* tetragonal TlS [I4/mcm]: DFT (PBEsol) cell volume per atom 25.3 Å3/atom [experimental value: volume = 25.76 Å³/atom (diffraction)]